{"compound": "β-KP2BiSe6", "method": "GGA-PBE", "volume per atom [Å^3/atom]": 29.2, "experiment": "volume = 27.13 Å³/atom (diffraction)"}